Ti3CrN2 (Imma) | v2-sregTM | net moment 0.20 μB/atom
VMnIrRh (Pmmm), +4.5% biaxial strain in the (001) plane | r2SCAN+SOC (remark: doubtful) | net moment 0.47 μB/atom
intermetallic Fe₃Cu₄ (R3, #146), (10-10)-plane biaxial strain: +4.5%, cell clamped out of plane | DFT-r2SCAN | net moment 1.26 μB/atom
C14H20CuF12N2O2 (P2/c) | EV93 | net moment 0.02 μB/atom
intermetallic Pd₅Ni₇ (Cmmm, #65), constrained to the Co₅Ni₇ lattice | DFT-HSE06 (remark: doubtful: the cell isn't fully relaxed) | net moment 0.67 μB/atom
intermetallic Fe₃GaCd₂ (P4/mmm, #123) | DFT-r2SCAN (remark: doubtful: the cells may differ in a second way, such as a distortion that only some of them made, so their differences needn't come from the stated change) | net moment 1.36 μB/atom
intermetallic Co₃PtCu₄ (P2/m, #10) | DFT-r2SCAN | net moment 0.73 μB/atom
manganese cobalt indium nitride MnCo₂InN (P4/mmm, #123) | DFT-PBEsol (remark: doubtful) | net moment 0.41 μB/atom
intermetallic CoAu₅ (Cmmm, #65), constrained to the CoPt₅ lattice | LAK | net moment 0.30 μB/atom
iron gallium silicide Fe₂GaSi (P4/mmm, #123) | vdW-DF2 | net moment 0.02 μB/atom
Fe2P2O7 (C2/m), +0.5% uniaxial strain along [010] | DFT-r2SCAN | net moment 0.73 μB/atom
GdCuOSe (P4/nmm, #129) | DFT-PBEsol | net moment 1.75 μB/atom
CeCu₂BiO₂Se₂ (P4mm, #99) | MGGAC | net moment 0.12 μB/atom
Cs2CrF2I4 (I4/mmm) | DFT-r2SCAN | net moment 0.28 μB/atom
scandium iron zinc germanide Sc₂FeZn₄Ge₂ (I4/mmm, #139), AFM, alternating (101) planes | DFT-PBEsol | net moment 0.00 μB/atom
intermetallic MnIr₂Sn (Fm-3m, #225) | PBEsol+SOC | net moment 1.19 μB/atom
titanium chromium nitride Ti₄CrN₄ (I4/m, #87), (001)-plane biaxial strain: +3.6%, cell clamped out of plane | DFT-HSE06 | net moment 0.30 μB/atom
Co9B2Ge4 (I-42m), +4.5% uniaxial strain along [001] | DFT-r2SCAN | net moment 0.50 μB/atom
CoPt6Sn (P4/mmm), +2% biaxial strain in the (001) plane | PBEsol+SOC | net moment 0.41 μB/atom
sodium plutonium oxide Na₃PuO₄ (Fmmm, #69), under biaxial strain of +3.6% in the (001) plane | DFT-PBEsol | net moment 0.38 μB/atom
intermetallic MnPd₂ (Cmcm, #63) | DFT-HSE06 (remark: not the ground state) | net moment 1.62 μB/atom
cobalt chromium rhodium selenide CoCrRhSe₄ (Cm, #8), ↑↑↓ spin order | MS-B86bl | net moment 0.28 μB/atom
intermetallic FeCoPtNi (P2/m, #10) | DFT (LDA) | net moment 1.32 μB/atom; vs experiment: FeCoPtNi (alloy, Fm-3m): saturation moment per atom = 1.452 μB (50 K, isothermal magnetization)
HfVSn3S10 (P3m1) | PBE0-1/3 | net moment 0.07 μB/atom
VSe2 (R3m), at 0.5 GPa | MS-B86bl | net moment 0.33 μB/atom
CoAl2SeO8 (Cmmm) | MS1 | net moment 0.08 μB/atom
L10-ordered PtFe, (001)-plane biaxial strain: +1.6%, cell clamped out of plane | r2SCAN+rVV10 (remark: not the ground state) | net moment 0.00 μB/atom; vs experiment: unstrained PtFe (P4/mmm): net moment = 1.7 μB/atom
barium vanadium iodide BaVI₄ (P2/m, #10) | r2SCAN+D3(BJ) | net moment 0.50 μB/atom
molybdenum tungsten iron arsenide MoWFe₂As₄ (Pm, #6) | DFT-HSE06 | net moment 0.68 μB/atom
ruthenium gallium oxide RuGaO₄ (P2₁/c, #14) | vdW-DF-cx | net moment 0.10 μB/atom
Ti₂Fe₂Ir₂SnAl (P-4m2, #115), under uniaxial strain of -1% in the [110] direction | DFT-PBEsol | net moment 0.13 μB/atom
lithium samarium palladium phosphide LiSmPd₂P₂ (P-3m1, #164), under uniaxial strain of -2.4% in the [1-100] direction | DFT-PBEsol | net moment 0.92 μB/atom